DFT results

Sn3PbTe4 (Cmmm) | r2SCAN+rVV10 | shear modulus 30.7 GPa | Young's modulus 75.3 GPa | Poisson ratio 0.23 | density 6.88 g/cm³ | hydrostatic bulk modulus 45.7 GPa | universal anisotropy index 2.4
Al3NiLa3Ge2 (P-62m) | DFT-r2SCAN | shear modulus 35.4 GPa | Young's modulus 91.6 GPa | Poisson ratio 0.29 | density 5.81 g/cm³ | hydrostatic bulk modulus 72.5 GPa | universal anisotropy index 2.7
PtInSi (P4/nmm) | DFT-r2SCAN | shear modulus 34.1 GPa | Young's modulus 94.3 GPa | Poisson ratio 0.38 | density 10 g/cm³ | hydrostatic bulk modulus 134 GPa | universal anisotropy index 0.25
Zn17ZrY (R3m) | DFT-r2SCAN | shear modulus 67.4 GPa | Young's modulus 166 GPa | Poisson ratio 0.23 | density 7.50 g/cm³ | hydrostatic bulk modulus 103 GPa | universal anisotropy index 0.02
PdHfMg (P4/nmm) | DFT-r2SCAN | shear modulus 46.2 GPa | Young's modulus 119 GPa | Poisson ratio 0.28 | density 9.29 g/cm³ | hydrostatic bulk modulus 88.8 GPa | universal anisotropy index 0.70
Ga2InSc2 (P4/mbm) | DFT-r2SCAN | shear modulus 54.5 GPa | Young's modulus 134 GPa | Poisson ratio 0.23 | density 5.77 g/cm³ | hydrostatic bulk modulus 83.7 GPa | universal anisotropy index 0.30
Co2Cu4YCaSr4O14 (C2/m) | r2SCAN+U | shear modulus 61.1 GPa | Young's modulus 157 GPa | Poisson ratio 0.29 | density 5.38 g/cm³ | hydrostatic bulk modulus 123 GPa | universal anisotropy index 0.10
RuCr2V3 (P4/mmm) | DFT-r2SCAN | shear modulus 95.7 GPa | Young's modulus 242 GPa | Poisson ratio 0.27 | density 7.71 g/cm³ | hydrostatic bulk modulus 172 GPa | universal anisotropy index 0.55
SnPt2Ca2 (C2/c) | DFT-r2SCAN | shear modulus 34.2 GPa | Young's modulus 89.8 GPa | Poisson ratio 0.31 | density 8.66 g/cm³ | hydrostatic bulk modulus 79.3 GPa | universal anisotropy index 0.35
PdMgY2O6 (P2_1/c) | DFT-r2SCAN | shear modulus 83.7 GPa | Young's modulus 217 GPa | Poisson ratio 0.29 | density 5.90 g/cm³ | hydrostatic bulk modulus 175 GPa | universal anisotropy index 0.17
Ga2BaTe4 (I422) | r2SCAN+rVV10 | shear modulus 16.6 GPa | Young's modulus 41.2 GPa | Poisson ratio 0.24 | density 5.37 g/cm³ | hydrostatic bulk modulus 26.4 GPa | universal anisotropy index 0.26
Zn12Dy (I4/mmm) | DFT-r2SCAN | shear modulus 61.4 GPa | Young's modulus 152 GPa | Poisson ratio 0.24 | density 8.04 g/cm³ | hydrostatic bulk modulus 95.6 GPa | universal anisotropy index 0.18
SnNiSe (Pca2_1) | DFT-r2SCAN | shear modulus 56.9 GPa | Young's modulus 143 GPa | Poisson ratio 0.26 | density 7.65 g/cm³ | hydrostatic bulk modulus 99.2 GPa | universal anisotropy index 0.35
NbRu5Si4 (P4/mmm) | DFT-r2SCAN | shear modulus 98.6 GPa | Young's modulus 264 GPa | Poisson ratio 0.34 | density 9.07 g/cm³ | hydrostatic bulk modulus 270 GPa | universal anisotropy index 0.88
BaO (P6_3/m) | r2SCAN+rVV10 | shear modulus 6.1 GPa | Young's modulus 17.4 GPa | Poisson ratio 0.42 | density 4.04 g/cm³ | hydrostatic bulk modulus 32.9 GPa | universal anisotropy index 0.67; vs experiment: BaO (Fm-3m): Poisson's ratio 0.297 (isotropic average of measured elastic constants); BaO (rock salt, Fm-3m): shear modulus 35.55 GPa (single crystal, 298 K, Hill average from single-crystal constants, ultrasonic pulse), density 5.992 g/cm³ (298 K, X-ray density), bulk modulus 72 GPa (280 K, adiabatic, Hill average of single-crystal constants, ultrasonic pulse)
NbHf3C4 (R-3m) | DFT-r2SCAN | shear modulus 206 GPa | Young's modulus 490 GPa | Poisson ratio 0.19 | density 11.6 g/cm³ | hydrostatic bulk modulus 262 GPa | universal anisotropy index 0.02